r²SCAN+U predicts that Cr3Sb5O16 [Cc, monoclinic] has a mean atomic volume of 11 Å³/atom.

r²SCAN+rVV10 gives RhIrSnTe [Pmn21] a shear modulus of 53 GPa and a Young's modulus of 143 GPa.

DFT (r2SCAN) gives La2Ti3O9 [I4/mcm, tetragonal] a D_calc of 5.33 g cm⁻³, a formation energy with respect to competing phases of 9 meV per atom and a cohesive energy of 6.96 eV atom⁻¹.

hybrid DFT (HSE06) predicts that TiSnO3 [R-3] has a total magnetic moment per atom of 0.0 μB/atom.

r²SCAN+rVV10 predicts that CuZnTaTe4 [I222, orthorhombic] has a total magnetic moment per atom of 0.0 μB/atom.

DFT (r2SCAN) predicts that ZnBeTe2 [Pna2_1, orthorhombic] has a D_calc of 5.38 g cm⁻³, a formation energy with respect to competing phases of 11 meV per atom and a cohesive energy of 2.96 eV atom⁻¹.

r²SCAN-L gives NbNi2Cu2 [Cmcm, orthorhombic] a total magnetic moment per atom of 0.0 μB/atom.

HSE06 with spin-orbit coupling where it matters, at 300 K gives KAcS2 [R-3m, rhombohedral] (carriers: electrons) a density of states effective mass for electrons mde with the HSE06 hybrid functional of 1.43 m₀.

DFT (PBEsol) gives the (151) surface of ZrGeSi [Cmcm] a specific surface energy of 1.6 J/m2.

r²SCAN+rVV10 gives Cs8PdI6 [Pm-3m] a mean atomic volume of 49 Å³/atom.

HSEsol gives MgCdZnF6 [P4_2nm, tetragonal] a calculated bandgap of 6.2 eV.

DFT (PBEsol) predicts that the (101) surface of ZrIrSi [Pnma] has a work function Φ of 3.7 eV.

DFT (r2SCAN) predicts that Na2Ni2N [P4/mmm] has a D_calc of 4.44 g cm⁻³, a formation energy with respect to competing phases of 230 meV per atom, a cohesive energy of 3.16 eV atom⁻¹ and a density of states at the Fermi level of 0.42 per eV per atom.

DFT (r2SCAN) predicts that the (001) surface of CsGaS2-mC64 has a VBM depth below vacuum of 5.0 eV.

hybrid DFT (HSE06) gives CuPS [Pbcn, orthorhombic] a calculated bandgap of 1.3 eV.

DFT (r2SCAN) predicts that BeZn2 [I4/mcm] has a total magnetic moment per atom of 0.0 μB/atom.

r²SCAN+rVV10 gives Pb2MoO4(SO4) [I-4, tetragonal] a formation energy of -1.8 eV atom⁻¹.

DFT (r2SCAN) gives Li2In [P-3m1] a total magnetic moment per atom of 0.0 μB/atom.

r²SCAN+rVV10, against HSE06's band edges gives a P-for-S substitution in Mg18GeSe6S13 [P1, triclinic] a depth of the defect's deepest level from the nearer band edge of 0.79 eV and a dopant acceptor ionization energy EA − EV of 0.79 eV.

r²SCAN+rVV10 gives RhZnSb [F-43m] a mean atomic volume of 18 Å³/atom.

DFT (r2SCAN) gives B8 BaO (temperature: 1000, phases: crystal) an AIMD crystal volume at 1000 K of 21.72 Å³/atom.

DFT (r2SCAN) predicts that OsZn2 [P6_3/mmc, hexagonal] has a mean atomic volume of 14 Å³/atom.

DFT (r2SCAN) gives Cd2Ga2Te5 [C2, monoclinic] an electronic contribution to the dielectric constant from r2SCAN of 8.47.

DFT (r2SCAN) gives the (010) surface of YNi [Cmcm] (no spin) a work function Φ of 2.7 eV.

DFT (r2SCAN) predicts that the (110) surface of Cs4TeO5 [I4, tetragonal] has a VBM depth below vacuum of 2.7 eV.

HSE06, as a correction to r²SCAN+rVV10 gives the (001) surface of Cs3Li2CuSeS2 [Pmmn] an IP_HSE06 of 1.66 eV and a hybrid-functional (HSE06) electron affinity at the most stable facet of -0.87 eV.

DFT (r2SCAN) gives the (0001) surface of Co3BeAl2 [P-3m1, trigonal] (spin polarisation off) a specific surface energy of 3.1 J/m2.

DFT (r2SCAN) gives thortveitite-type Y2Si2O7 a mean atomic volume of 13 Å³/atom. Experiment gives it a volume of 12.91 Å³/atom (100 K, diffraction).

r²SCAN+rVV10 predicts that K4MgS3 [P-1] has a total magnetic moment per atom of 0.0 μB/atom.

DFT (r2SCAN) predicts that the (001) surface of KLi2TaSi4O12 [C2, monoclinic] (remark: may be polar) has a specific surface energy of 1.0 J/m2.

DFT (r2SCAN) gives Na3Zr6N8 [P-3m1, trigonal] a mean atomic volume of 14 Å³/atom.

DFT (r2SCAN) predicts that Fe3NiGe6 [P-4c2, tetragonal] has a formation energy of 0.1 eV atom⁻¹.